ZnMnGe (P4/nmm), on the lattice of MgMnGe
functional: r²SCAN
magnetization M: 1.19 μB/atom

Hf4SnS9Se (P3m1), at 6 GPa
functional: HSE06+D3
volume strain ε_V: -13.38 %

La-Ag-In-Al compound LaAgIn2Al (I-4m2, #119)
functional: HSE06
DOS near E_F (about ±0.2 eV): 0.209 states/eV per atom

RuO4 (C2/c), at 1.5 GPa
functional: r²SCAN+D3(BJ)
optical transition energy (median): 4.570 eV

AlTlPo2 (I4/mcm, #140), +4.5% biaxial strain parallel to (001)
functional: PET-MAD-S 1.6 (machine-learned potential)
cell volume per atom: 37.0 Å3/atom

α-Sb2Te3, applied [1-100]–[0001] shear of +2.25%
functional: rev-vdW-DF2
strain energy per atom: 1.438 meV atom⁻¹
shear stress τ: 0.603 GPa

CsRbPtH4 (I-4m2), -1% uniaxial strain along [100]
functional: r²SCAN
calculated energy band gap: 2.82 eV

CeCu2Si2 (cerium copper silicide) (I4/mmm, #139), P = 8 GPa
functional: GGA-PBEsol
remark: without LO-TO splitting
maximum zone-center phonon frequency (no LO-TO splitting): 479 cm^-1

Sn3InO (tin indium oxide) (Cmcm, #63)
functional: r²SCAN
crystallographic density D_x: 7.159 g/cc
mean NN distance: 2.630 Å
cell length a: 3.241 Å
length of lattice vector b: 13.80 Å
cell parameter along the c axis: 10.11 Å
mean distance between the tin site and the 2 closest atoms: 2.492 Å

Co2Se3 (cobalt selenide) (P21/m, #11)
functional: r²SCAN
E_form: -0.32 eV per atom

InB3N4 (Amm2, #38)
functional: GFN1-xTB (tight binding)
remark: doubtful: it relaxed to a cell whose proportions differ from the given one's by over 8%
cell volume per atom: 11.9 Å3/atom

FeCo2B (iron cobalt boride) (Pnma, #62), -0.5% biaxial strain parallel to (100)
functional: r²SCAN
DOS near E_F (about ±0.4 eV): 0.694 states/eV per atom
spin polarization near E_F: -60.09 %
maximum atom-resolved spin moment: 2.743 μ_B

CsK2TlCl4 (cesium potassium thallium chloride) (P2/m, #10), +1.5% biaxial strain parallel to (010)
functional: GGA-PBEsol
cell volume per atom: 33.8 Å3/atom

Rh-Pt-Ni-Ga compound RhPtNiGa (F-43m, #216), +0.75% biaxial strain parallel to (110)
functional: GGA-PBEsol
DOS near E_F (about ±0.2 eV): 1.149 states/eV per atom
⟨v_F⟩: 1.912 10⁵ m/s
spin polarization near E_F: -63.94 %
maximum atom-resolved spin moment: 0.575 μ_B
spin-orbit-induced magnetic anisotropy energy (positive for an easy axis): 0.008 meV atom⁻¹
E_MCA/V (easy axis positive): 0.091 MJ/m³

ordered Ge0.5Si0.5O2 (Pmmm, #47)
functional: MACE-MPA-0+D3(BJ) (machine-learned potential)
E_form: -2.36 eV per atom

ZrMoSi (zirconium molybdenum silicide) (Pnma, #62)
functional: PET-OMat-S (machine-learned potential)
E_form: -0.72 eV per atom

half-Heusler MnNiSb (F-43m, #216), +0.75% biaxial strain parallel to (001)
functional: GGA-PBEsol
cell volume per atom: 16.5 Å3/atom
measured: unstrained MnNiSb (F-43m): volume = 17.29 Å³/atom (diffraction)

A15 IrNb3, -1.2% biaxial strain parallel to (111)
functional: vdW-DF2
calculated energy band gap: 0.00 eV
measured: unstrained IrNb3 (Pm-3n): band gap = 0 eV (a metal, no gap)

Cu3SbTe4 (I-42m), +1% biaxial strain in the (001) plane
functional: r²SCAN
DOS near E_F (about ±0.2 eV): 0.301 states/eV per atom
strain energy per atom: 1.020 meV atom⁻¹
average in-plane normal stress (+ tensile, − compressive): 0.608 GPa

Ba4Ga6O12S (I-43m), on the lattice of Sr4Ga6O12S
functional: GGA-PBEsol
onset energy of strong light absorption (abs. coeff. 10/μm): 4.306 eV
R at 589 nm: 10.15 %
refractive index n (λ = 589 nm): 1.935
589 nm extinction coefficient: 0.000
refractive index n (λ = 193 nm): 1.915
193 nm extinction coefficient: 0.629

CuAl2SbSe2 (I-4m2)
functional: WC
remark: doubtful: it includes the strain energy of another functional's geometry
E_form: -0.37 eV per atom

ordered SrAuP0.5As0.5 (P-6m2, #187), [11-20] axis strained uniaxially by +1.2%
functional: GAM
strain energy per atom: 0.915 meV atom⁻¹
stress along the uniaxial loading direction (positive for tension): 1.096 GPa

In3As2Sb (P-3m1, #164)
functional: OFR2
cell volume per atom: 24.2 Å3/atom

ordered PbS0.25Se0.5Te0.25 (F222, #22), +3% biaxial strain parallel to (110)
functional: r²SCAN
cell volume per atom: 31.4 Å3/atom